First-principles data

CaMn2Pb2 [I4/mmm] (spins alternating (110) planes) was studied in DFT (PBE), where its net magnetic moment μ equals 0.0 Bohr magnetons per atom. Within rev-vdW-DF2, rock-salt manganese sulfide (under biaxial strain of +2.4% in the (001) plane, other dimensions fixed) (remark: not the ground state) is found to have a net magnetic moment μ of 2.2 Bohr magnetons per atom. Within PBE+D3(BJ), VWS4 [P-6m2, hexagonal] ((0001) in-plane biaxial strain of +0.5%) is found to have a net magnetic moment μ of 0.1 Bohr magnetons per atom. Within DFT-LDA, Ni2PdPt [R3m, rhombohedral] is found to have a net magnetic moment μ of 0.5 Bohr magnetons per atom. Within DFT (PBEsol), Li2MnTa3O8 [R3m] (+3% uniaxial strain along [0001], other dimensions held) is found to have a net magnetic moment μ of 0.3 Bohr magnetons per atom. AgPtMnGe [F-43m, cubic] was studied in PW91, where its net magnetic moment μ equals 1.0 Bohr magnetons per atom. In the lab, unstrained CoFe2O4 (inverse spinel, Fd-3m) shows a saturation moment per atom of 0.529 μB (extrapolated to 0 K). CoFe2O4 (cobalt ferrite) [Fd-3m, cubic] ((001) in-plane biaxial strain of -3%) was studied in DFT (PBEsol), where its net magnetic moment μ equals 0.7 Bohr magnetons per atom. MoK2Cl3Br3 [R3m, rhombohedral] was studied in AM05, where its net magnetic moment μ equals 0.2 Bohr magnetons per atom. LiCrO2 [C2/m] was studied in HSE06 hybrid DFT, where its net magnetic moment μ equals 0.0 Bohr magnetons per atom. Within BLYP+U, CaCoO2 [P4/mmm] (+1.6% uniaxial strain along [100], other dimensions held) is found to have a net magnetic moment μ of 0.7 Bohr magnetons per atom. K5Fe2MnO6 [I-42d] was studied in r2SCAN meta-GGA, where its net magnetic moment μ equals 0.9 Bohr magnetons per atom. Co4Rh [R-3m, rhombohedral] (+1% [0001] uniaxial strain) was studied in DFT (PBEsol), where its net magnetic moment μ equals 1.4 Bohr magnetons per atom. Within r2SCAN meta-GGA, InSbNi2O6 [R3, rhombohedral] ((0001) in-plane biaxial strain of -2%) is found to have a net magnetic moment μ of 0.0 Bohr magnetons per atom. Experiment gives PtMnSb (F-43m) a saturation moment per atom of 1.38 μB. PtMnSb [F-43m, cubic] was studied in DFT (PBEsol), where its net magnetic moment μ equals 1.3 Bohr magnetons per atom. Within PBE+U, Cs2V2O5F2 [C2/c] is found to have a net magnetic moment μ of 0.0 Bohr magnetons per atom. Within vdW-DF-cx, CoFe7B4 [Cmm2] is found to have a net magnetic moment μ of 1.0 Bohr magnetons per atom.